SrPdZnAsSb in P4/nmm
functional: MACE-MPA-0 (machine-learned potential)
remark: without LO-TO splitting
maximum zone-center phonon frequency (no LO-TO splitting): 160 cm⁻¹

NbMoSnC in P-3m1
functional: HSEsol
density of electronic states g(E) within roughly 0.2 eV on either side of the Fermi level: 0.445 states/eV per atom

Zn4NiMnGa2 in P4/mmm
functional: PBEsol+SOC
remark: not the ground state
density of electronic states g(E) within roughly 0.2 eV on either side of the Fermi level: 0.532 states/eV per atom
highest spin magnetic moment among all atomic sites: 3.306 μB
maximum absolute local orbital moment: 0.016 μB

tetragonal YCo2As2 in I4/mmm
functional: DFT-LDA
bulk modulus K: 147 GPa

trigonal PbMg2S3 in P3m1
functional: GGA-PBEsol
effective mass of electrons: 0.67 m_e

Ga4AlAsN6 in R3
functional: r²SCAN
cell volume per atom: 11.8 Å³ per atom

orthorhombic La4PtO8 in Cmmm, under an applied pressure of 3 GPa
functional: M06-HF
calculated VBM–CBM gap: 9.95 eV

Te in R-3
functional: sX-LDA
calculated VBM–CBM gap: 1.15 eV
lab value: Te (hexagonal, P3121): band gap 0.33 eV

cubic IrPd3 in Pm-3m
functional: r²SCAN
calculated VBM–CBM gap: 0.00 eV

Ti4SiC3 MAX phase
functional: PET-OMAD-S (machine-learned potential)
bulk modulus K: 194 GPa

Sr2Rh2Ni in Immm
functional: PET-OMat-S (machine-learned potential)
polycrystalline shear modulus in the Voigt-Reuss-Hill approximation: 23.52 GPa
VRH Young's modulus: 63.05 GPa
ν_H: 0.340
longitudinal wave velocity of the polycrystalline aggregate: 3.826 km/s
transverse sound velocity v_t of the polycrystalline aggregate: 1.883 km/s
elastic Debye temperature θ_D: 224.6 K

LuAlSi2 in P-3m1
functional: MACE-MPA-0 (machine-learned potential)
bulk modulus K: 90 GPa

triclinic C8H9N3O2S2 in P-1
functional: r2SCAN+D3(BJ)
cell volume per atom: 10.0 Å³ per atom
lab value: volume 10.53 Å³/atom (293 K, diffraction)

cubic strontium iron niobate (Sr2FeNbO6) in Fm-3m
functional: HSE
magnetization M: 0.50 Bohr magnetons per atom

orthorhombic Ca2Cu2AsSb in Pmma
functional: PET-OMAD-S (machine-learned potential)
configurational energy (P-6m2 ordering taken as zero): -5.437 meV per atom

GdNi2P2 in I4/mmm, -0.8% uniaxial strain along [100]
functional: r²SCAN
calculated VBM–CBM gap: 0.00 eV

tetragonal ZrTiSn2Se2 in P4mm, under an applied pressure of 4 GPa
functional: HSE
calculated VBM–CBM gap: 0.00 eV

triclinic C11H17NS3 in P1
functional: r2SCAN+D4
ΔE_f: -0.12 eV/atom

tetragonal Cd5SSe4 in I4/m
functional: GGA-PBEsol
ΔE_f: -0.48 eV/atom

monoclinic ZrTiGeSi3 in C2
functional: revTPSS
calculated VBM–CBM gap: 0.00 eV

hexagonal Mg2LaSmCu4 in P-6m2, -1% axial strain in the [0001] direction
functional: GGA-PBEsol
mean lateral strain ε_lat: 0.378 %

monoclinic W3Mo2N5 in Cm
functional: PET-OMat-S (machine-learned potential)
cell volume per atom: 10.3 Å³ per atom

monoclinic PtTa2Te6 in C2/m, under an applied pressure of 0.5 GPa
functional: r2SCAN+D3(BJ)
a-axis lattice constant: 17.15 Å
b-axis lattice constant: 3.624 Å
c: 8.033 Å
D_calc: 9.126 g cm⁻³
⟨d_NN⟩: 2.718 Å
minimum first-shell coordination distance d_min of Te: 2.664 Å

monoclinic BaSrPt2Al3 in Cm
functional: GGA-PBEsol
cell volume per atom: 22.6 Å³ per atom

monoclinic MgAgAlTe3 in Cm
functional: HSE
calculated VBM–CBM gap: 1.58 eV

rhombohedral Cd5Zn2Se3Te4 in R3m
functional: r2SCAN-L
remark: doubtful: it includes the strain energy of another functional's geometry
ΔE_f: -0.60 eV/atom

orthorhombic Lu3AlO6 in Cmc21, (100) biaxial strain, ε = +2.4%
functional: PET-OMAD-S (machine-learned potential)
cell volume per atom: 12.8 Å³ per atom

hexagonal HfFeGe in P63/mmc
functional: GGA-PBEsol
magnetization M: 0.05 Bohr magnetons per atom

orthorhombic NdGeSi in Cmcm
functional: MACE-MPA-0 (machine-learned potential)
remark: without LO-TO splitting
maximum zone-center phonon frequency (no LO-TO splitting): 422 cm⁻¹

orthorhombic Y4PtGa3 in Imm2
functional: OFR2
calculated VBM–CBM gap: 0.00 eV

rhombohedral LaTaP2 in R-3m
functional: GGA-PBEsol
remark: without LO-TO splitting
maximum zone-center phonon frequency (no LO-TO splitting): 357 cm⁻¹

rhombohedral MgAg2Mn2O6 in R-3
functional: GGA-PBEsol
magnetization M: 0.55 Bohr magnetons per atom